Calculated properties

Q: What does DFT-HSE06 give for Rb3FeH6 (Fm-3m)?
A: The maximum spin magnetic moment on a single atom is 1.135 Bohr magnetons.

Q: What does PBEsol+SOC give for AlNa$_2$NiO$_4$ (P2/m) (remark: not the ground state)?
A: The maximum spin magnetic moment on a single atom is 0.763 Bohr magnetons and the largest absolute orbital contribution to an atom's magnetic moment is 0.043 Bohr magnetons.

Task: estimate the DFT (LDA) result for Mn2GeSe4 (I-42m) (-2.4% uniaxial strain along [001]).
Answer: maximum spin magnetic moment on a single atom 3.703 Bohr magnetons, magnetocrystalline anisotropy energy (MAE, easy axis positive) -0.121 meV atom⁻¹, K$_{MCA}$ (> 0 for an easy axis) -0.809 MJ/m³ and element-resolved orbital moment for the most magnetic element 0.024 Bohr magnetons

Q: What does DFT-HSE06 give for F$_4$Rb$_2$V (I4/mmm) (spins 120° spiral)?
A: The maximum spin magnetic moment on a single atom is 2.703 Bohr magnetons and the E − E(FM start) is -17.79 meV per V atom.

Task: estimate the r²SCAN+rVV10 result for Br$_3$Fe (R-3) (at 2 GPa).
Answer: maximum spin magnetic moment on a single atom 3.922 Bohr magnetons
Experimentally, Br3Fe (R-3) at ambient pressure has an ordered moment of 4.9 μB (single crystal, for Fe, 4.8 K, single-crystal neutron diffraction).

Q: What does TASK give for KMn$_3$O$_6$ (C2/m)?
A: The maximum spin magnetic moment on a single atom is 3.408 Bohr magnetons.

Task: estimate the PBEsol+SOC result for tetragonal BiFeO$_3$ (+2.4% uniaxial strain along [110]).
Answer: maximum spin magnetic moment on a single atom 3.678 Bohr magnetons and largest absolute orbital contribution to an atom's magnetic moment 0.023 Bohr magnetons
As measured, unstrained BiFeO3 (R3c) has an ordered moment of 3.8 μB (for Fe, approximate).

Q: What does DFT-PBEsol give for Cu$_3$Nb (Pm-3m) (remark: doubtful)?
A: The maximum spin magnetic moment on a single atom is 0.447 Bohr magnetons.

Task: estimate the DFT-HSE06 result for Ba$_3$Nb$_2$NiO$_9$ (P-3m1) (-2.25% uniaxial strain along [11-20]).
Answer: maximum spin magnetic moment on a single atom 1.741 Bohr magnetons
As measured, unstrained Ba3Nb2NiO9 (P-3m1) has an ordered moment of 1.81 μB (for Ni, 2 K, neutron powder diffraction).

Q: What does DFT-PBEsol give for Gd$_2$Mo$_2$O$_7$ (C2/m)?
A: The maximum spin magnetic moment on a single atom is 6.703 Bohr magnetons.
Experimentally, Gd2Mo2O7 (Fd-3m) has an ordered moment of 5.7 μB (for Gd, 1.7 K, neutron powder diffraction).

Q: What does HISS give for CrPtF6 (P-1) (spins alternating (010) planes)?
A: The maximum spin magnetic moment on a single atom is 2.508 Bohr magnetons.

Task: estimate the DD-r²SCANH result for MnO$_6$RaTe (P312).
Answer: maximum spin magnetic moment on a single atom 2.958 Bohr magnetons

Task: estimate the DFT-r2SCAN result for Cr$_2$O$_7$P$_2$ (P2$_1$/c) (on the lattice of Co2P2O7).
Answer: maximum spin magnetic moment on a single atom 3.738 Bohr magnetons

Task: estimate the DFT-HSE06 result for Cu$_2$GaMnSe$_4$ (I-42m).
Answer: maximum spin magnetic moment on a single atom 4.305 Bohr magnetons

Task: estimate the HSEsol result for Cl$_5$MnSc (C2/c) (spins parallel).
Answer: maximum spin magnetic moment on a single atom 4.275 Bohr magnetons

Task: estimate the TM result for Ni4P2O9 (Pnma).
Answer: maximum spin magnetic moment on a single atom 1.680 Bohr magnetons